Simulation summary

Formula  Symmetry  System  expt.  Theory  Remark  Calculated bandgap energy [eV]
Hg3ZnTe4  I-42m  -  -  r²SCAN+rVV10  -  0.00
tetragonal PtPb<sub>2</sub>  #140  -  -  r²SCAN  -  0.00
tetragonal Zn<sub>3</sub>BeO<sub>4</sub>  #121  -  -  G0W0 with spin-orbit coupling  -  3.98
orthorhombic CsMnFeF<sub>6</sub>  #74  -  -  r²SCAN+U  -  0.88
orthorhombic CaGe<sub>2</sub>O<sub>3</sub>  #62  start: r²SCAN  -  GW (G0W0@r²SCAN)  -  3.78
orthorhombic Zn<sub>2</sub>TaN<sub>3</sub>  #36  -  Zn2TaN3 (alloy, P63mc): band gap = 2.4 eV (film, UV-Vis absorption)  G0W0 with spin-orbit coupling  -  3.60
tetragonal Al<sub>2</sub>SiS  #122  -  -  r²SCAN  -  1.42
rhombohedral BaHf(BO<sub>3</sub>)<sub>2</sub>  #167  -  -  DD-RSH-CAM with spin-orbit coupling  -  8.68
tetragonal Sc<sub>3</sub>Si<sub>2</sub>  #127  -  -  r²SCAN  -  0.00
tetragonal Sc<sub>4</sub>GeTe<sub>4</sub>  #76  -  -  HSE  -  0.00
ZnTaO3  P-1  -  -  HSE  -  2.68
inverse trirutile Mn<sub>2</sub>TeO<sub>6</sub>  #14  -  -  HSE  -  1.59
orthorhombic Sr<sub>5</sub>Nb<sub>2</sub>O<sub>10</sub>  #36  -  -  r²SCANh  -  4.14
LiMo2O4  Imma  -  -  r²SCAN+U+rVV10  -  1.42
cubic In<sub>4</sub>Sb<sub>3</sub>P  #215  -  -  HSE  -  0.38
Ag2HgSiSe4  I-42m  -  -  DD-RSH-CAM with spin-orbit coupling  -  1.13
triclinic Bi<sub>3</sub>Mo<sub>2</sub>SbO<sub>12</sub>  #1  -  -  HSE  -  2.83
ZnBe2Te3  Cc  -  -  HSE  -  2.77
orthorhombic Ac<sub>4</sub>AsTe<sub>3</sub>  #65  -  -  r²SCAN+rVV10  -  0.00
triclinic HfZr<sub>4</sub>C<sub>4</sub>  #2  -  -  r²SCAN  -  0.00
orthorhombic strontium metaborate  #60  -  -  HSE  -  6.83
orthorhombic HgZn<sub>3</sub>Te<sub>4</sub>  #31  -  -  an optimally tuned hybrid with spin-orbit coupling  -  1.60
orthorhombic BaCaMgP<sub>2</sub>  #36  -  -  TASK  -  2.08
Cu2GaBS4  I-4  -  -  TASK  -  2.59
cubic AlTa<sub>7</sub>N<sub>8</sub>  #225  -  -  r²SCAN  -  0.00
rhombohedral Dy<sub>6</sub>NpO<sub>12</sub>  #148  -  -  r²SCAN  4f levels left out  2.23
tetragonal Ga<sub>4</sub>SnSb<sub>2</sub>Te  #121  -  -  HSE  -  0.68
orthorhombic Gd<sub>3</sub>ScO<sub>6</sub>  #36  -  -  HSE  -  5.22
SrGa2S4  Cccm  -  SrGa2S4 (orthorhombic, Fddd): band gap = 4.4 eV  HSE  -  3.85
Pt2Se3  R-3m  -  -  HSE  -  0.00
YBiO3  R3c  -  YBiO3 (defective fluorite-type cubic, Fm-3m): smallest direct gap = 3.6 eV (film, spectroscopic ellipsometry and optical transmission)  DD-RSH-CAM with spin-orbit coupling  -  4.86
monoclinic lead(II) arsenate  #14  -  -  HSE  -  4.71